Computed values

crystal  symmetry  case  functional  remark  result  observed
La3YPt8  Cm  -  rMS-RPBEl  -  average DOS within approximately ±0.4 eV of the Fermi level 0.482 states/eV per atom  -
Sn3Se4  R-3m  -  optPBE-vdW  -  average DOS within approximately ±0.4 eV of the Fermi level 0.463 states/eV per atom  -
TiCu4ZnAl2  P4/mmm  Ga substituting for Zn, 1 in 4  r²SCAN+SOC  -  average DOS within approximately ±0.4 eV of the Fermi level 0.376 states/eV per atom  -
Ge5Si2C  Pm  -  hybrid DFT (HSE06)  -  average DOS within approximately ±0.4 eV of the Fermi level 0.052 states/eV per atom  -
2H-niobium diselenide  -  Sc_{Nb} defect, 12.5% Sc doping  rVV10  doubtful: the cells may differ in a second way, such as a distortion that only some of them made, so their differences needn't come from the stated change  average DOS within approximately ±0.4 eV of the Fermi level 0.629 states/eV per atom  -
L12 TiPt3  Pm-3m  Ag_{Ti} defect, substituted fraction x = 1/8  DFT (r2SCAN)  doubtful  average DOS within approximately ±0.4 eV of the Fermi level 0.430 states/eV per atom  -
TaW4S9Te  R3m  Te_{W}^0 defect (site 1 of 4), periodic cell with 45 atoms  r²SCAN+rVV10  -  average DOS within approximately ±0.4 eV of the Fermi level 0.200 states/eV per atom  -
PtIn2  Fm-3m  Cu_{In} defect, substituted fraction x = 1/16  HSEsol  -  average DOS within approximately ±0.4 eV of the Fermi level 0.333 states/eV per atom  -
TiCuSb  I4/mmm  -  DFT (LDA)  -  average DOS within approximately ±0.4 eV of the Fermi level 0.671 states/eV per atom  -
MgWRh6  P4/mmm  Ca_{Mg} defect, substituted fraction x = 1/4  rev-vdW-DF2  -  average DOS within approximately ±0.4 eV of the Fermi level 0.863 states/eV per atom  -
Ca4AuGa3  Pmm2  neutral Ca vacancy (next to 2 Au and 5 Ga), 32-atom cell  DFT (PBEsol)  -  average DOS within approximately ±0.4 eV of the Fermi level 0.646 states/eV per atom  -
Ti4Pt3  R-3  -  hybrid DFT (HSE06)  -  average DOS within approximately ±0.4 eV of the Fermi level 0.691 states/eV per atom  -
Ba2AuSb  P4/mmm  -  DFT (PBEsol)  -  average DOS within approximately ±0.4 eV of the Fermi level 0.395 states/eV per atom  -
Y4CuZn2Ga  R-3m  Mg_{Zn} defect, substituted fraction x = 1/8  optPBE-vdW  -  average DOS within approximately ±0.4 eV of the Fermi level 0.877 states/eV per atom  -
V7Ge  I4/mmm  v_{Ge}^0 defect, periodic cell with 32 atoms  DFT (r2SCAN)  -  average DOS within approximately ±0.4 eV of the Fermi level 1.227 states/eV per atom  -
Mn5ZnGa4  P4/mmm  -  HISS  -  average DOS within approximately ±0.4 eV of the Fermi level 0.268 states/eV per atom; spin polarization P close to the Fermi level -3.41 %; maximum spin magnetic moment on a single atom 4.454 μ_B  -
TiIrCoAl  P4mm  -  rVV10  -  average DOS within approximately ±0.4 eV of the Fermi level 0.807 states/eV per atom  -
Ir3RhIn4  I4/mmm  Ir_{In}^0 defect, periodic cell with 32 atoms  DFT (PBEsol)  -  average DOS within approximately ±0.4 eV of the Fermi level 0.589 states/eV per atom  -
La2Ni9Si  Cmmm  V_{Ni}^0 defect (site 2 of 4), periodic cell with 36 atoms  DFT (PBEsol)  -  average DOS within approximately ±0.4 eV of the Fermi level 0.932 states/eV per atom  -
HfVS2Te2  -  sheet  DFT (r2SCAN)  -  average DOS within approximately ±0.4 eV of the Fermi level 0.419 states/eV per atom; spin polarization P close to the Fermi level 70.47 %; maximum spin magnetic moment on a single atom 1.539 μ_B  -
C1b MnAuSb  -  -  DFT (PBEsol)  -  average DOS within approximately ±0.4 eV of the Fermi level 0.612 states/eV per atom; spin polarization P close to the Fermi level -55.82 %; maximum spin magnetic moment on a single atom 4.086 μ_B; spin-orbit-induced magnetic anisotropy energy (positive for an easy axis) 0.000 meV per atom; magneto-crystalline anisotropy energy (MAE) per volume (positive values favour an easy axis) 0.000 MJ/m³; local orbital moment on the most magnetic species 0.020 μ_B  ordered moment 4.2 μB (for Mn)
VCrFe2  F-43m  Ru_{Fe} defect (next to 4 Cr and 4 Fe), 6.25% Ru doping  DFT (PBEsol)  -  average DOS within approximately ±0.4 eV of the Fermi level 1.058 states/eV per atom; spin polarization P close to the Fermi level 21.52 %; total spin moment ms of the cell 23.41 μ_B; maximum spin magnetic moment on a single atom 1.912 μ_B  -
YPtZnAl2  I4mm  H_{i}^0 defect, periodic cell with 25 atoms  hybrid DFT (HSE06)  -  average DOS within approximately ±0.4 eV of the Fermi level 0.388 states/eV per atom  -
BaPd2SnSb  P-1  Ca_{Ba} defect, substituted fraction x = 1/6  hybrid DFT (HSE06)  -  average DOS within approximately ±0.4 eV of the Fermi level 0.406 states/eV per atom  -